First-principles data

| crystal | space group | system | method | remark | result | measured |
|---|---|---|---|---|---|---|
| Sr2Pd3Au3Ga2 | C2/m, monoclinic | - | HSE | - | electronic DOS in a window of about ±0.4 eV centered on the Fermi energy 0.332 states/eV per atom | - |
| AuCu2(110) surface | I4/mmm, tetragonal | t_film = 8.6 Å | HSE | doubtful: it includes the strain energy of another functional's geometry | surface energy 1.06 J/m^2 | - |
| KLiZnO2 | C2/m, monoclinic | substitutional Al impurity at the Zn site (AlZn), substituted fraction x = 1/6 | HSE | doubtful: it includes the strain energy of another functional's geometry | substitution energy -1.88 eV | - |
| V4C2PS | P-6m2, hexagonal | - | PBEsol+DMFT | - | largest local d moment surviving at long times in the paramagnet 0.214 Bohr magnetons; largest instantaneous d-shell magnetic moment 1.804 Bohr magnetons | - |
| IrPt7 | Fm-3m, cubic | neutral Pt vacancy defect (VPt) (next to 2 Ir and 10 Pt), supercell of 32 atoms | HSE | - | electronic DOS in a window of about ±0.4 eV centered on the Fermi energy 1.077 states/eV per atom | - |
| AgCuCdSiTe4 | I-4, tetragonal | substitutional Au impurity at the Cd site (AuCd), substituted fraction x = 1/5 | HSE | - | calculated HOMO-LUMO gap 0.000 eV | - |
| Co5WSi4 | P4/mmm, tetragonal | - | GGA-PBEsol | - | calculated band gap Eg 0.00 eV | - |
| ε-dititanium nitride | - | - | GGA-PBEsol | - | ΔEf -1.49 eV atom⁻¹ | formation enthalpy -397.4 kJ/mol (handbook value quoted as experimental) |
| SrAu6Ge | R-3m, rhombohedral | - | r²SCAN | - | ΔEf -0.28 eV atom⁻¹ | - |
| SrAg2GeS3Se | P1, triclinic | substitutional Te impurity at the S site (TeS) (site 3 of 3), substituted fraction x = 1/12 | GGA-PBEsol | - | calculated HOMO-LUMO gap 0.148 eV | - |
| BaAg2BiAs | P4/nmm, tetragonal | substitutional Rb impurity at the Ba site (RbBa), substituted fraction x = 1/8 | GGA-PBEsol | doubtful | substitution energy 1.72 eV | - |
| PbNb2V2O11 | R-3m, rhombohedral | - | GGA-PBEsol | - | electron effective mass 0.81 mₑ | - |
| Sr3In11 | C2/m | K substituting for Sr (12-fold site), 1 in 6 | GGA-PBEsol | - | substitution energy 1.06 eV | - |
| Hf2TiCrN4 | I-4m2, tetragonal | - | WC | - | electronic DOS in a window of about ±0.2 eV centered on the Fermi energy 0.458 states/eV per atom; spin polarisation of the electronic states near the Fermi level 26.01 %; maximum local spin moment 2.743 Bohr magnetons | - |
| Bi3SeS3 | P21/m, monoclinic | - | GGA-PBEsol | - | electronic DOS in a window of about ±0.4 eV centered on the Fermi energy 0.265 states/eV per atom | - |
| Li3OsO4 | C2/m | (010) surface, 4.3 Å film | r2SCAN+D3(BJ) | not the ground state | electronic DOS in a window of about ±0.2 eV centered on the Fermi energy 0.244 states/eV per atom; spin polarisation of the electronic states near the Fermi level 100 %; maximum local spin moment 1.114 Bohr magnetons | - |